Simulation summary

Calculations on Sc2GaN3 in Immm (at 5 GPa) with DFT (PBE) yield a unit cell dimension a of 3.120 angstrom, a unit-cell parameter b of 4.475 angstrom, a c-axis lattice parameter of 9.251 angstrom, a calculated density of 5.185 g/cm^3, a nearest-neighbor distance averaged over all atoms of 2.176 angstrom and a shortest bond length from Ga to its first coordination sphere of 2.165 angstrom. With DFT (PBEsol), we obtain for α-quartz SiO2 in P3121 (+1.2% biaxial strain in the (0001) plane) a unit cell dimension a of 5.018 angstrom, a c-axis lattice parameter of 5.445 angstrom, a calculated density of 2.521 g/cm^3, a nearest-neighbor distance averaged over all atoms of 1.621 angstrom, a shortest bond length from O to its first coordination sphere of 1.621 angstrom and a maximum first-shell bond length around oxygen of 1.624 angstrom. Experimentally, unstrained SiO2 (quartz, P3121) has a = 4.903, c = 5.393 Å. Experimentally, unstrained SiO2 (β-quartz (low-temperature form, trigonal), P3121) has a density of 2.65 g/cm³ (293 K). Calculations on monoclinic Be3CdO4 in Pm ((001) plane strained biaxially by +3%) with DFT (PBEsol) yield a unit cell dimension a of 4.698 angstrom, a unit-cell parameter b of 2.903 angstrom, a c-axis lattice parameter of 5.747 angstrom, a calculated density of 4.312 g/cm^3, a nearest-neighbor distance averaged over all atoms of 1.675 angstrom and a shortest bond length from Cd to its first coordination sphere of 2.156 angstrom. With DFT (PBEsol), we obtain for Ce2HfO6 in Immm (+3% uniaxial strain along [100]) a unit cell dimension a of 3.857 angstrom, a unit-cell parameter b of 5.258 angstrom, a c-axis lattice parameter of 10.97 angstrom, a calculated density of 8.284 g/cm^3, a nearest-neighbor distance averaged over all atoms of 2.219 angstrom and a shortest bond length from O to its first coordination sphere of 2.164 angstrom. Calculations on L12 Fe3Ga (spin-unpolarized) with DFT (PBEsol) yield a unit cell dimension a of 3.532 angstrom, a calculated density of 8.943 g/cm^3 and a nearest-neighbor distance averaged over all atoms of 2.497 angstrom. Experiment gives Fe3Ga (Pm-3m) a = 3.701 Å (diffraction). Calculations on TiVN2 in P-6m2 (at 4 GPa) with r2SCAN meta-GGA yield a unit cell dimension a of 2.820 angstrom, a c-axis lattice parameter of 5.133 angstrom, a calculated density of 5.958 g/cm^3, a nearest-neighbor distance averaged over all atoms of 2.060 angstrom and a mean V-site bond distance (CN = 6) of 2.048 angstrom. Calculations on monoclinic In3AlB2N6 in Cm (under 2.5 GPa) with r2SCAN meta-GGA yield a unit cell dimension a of 12.02 angstrom, a unit-cell parameter b of 3.139 angstrom, a c-axis lattice parameter of 7.214 angstrom, a calculated density of 6.011 g/cm^3, a nearest-neighbor distance averaged over all atoms of 1.735 angstrom and a shortest bond length from N to its first coordination sphere of 1.488 angstrom. With DFT (PBEsol), we obtain for rhombohedral W2Mo3 in R-3m (under 2.5 GPa) a unit cell dimension a of 2.957 angstrom, a c-axis lattice parameter of 31.08 angstrom, a calculated density of 13.87 g/cm^3, a nearest-neighbor distance averaged over all atoms of 2.680 angstrom, a shortest bond length from W to its first coordination sphere of 2.689 angstrom and a maximum first-shell bond length around tungsten of 2.957 angstrom.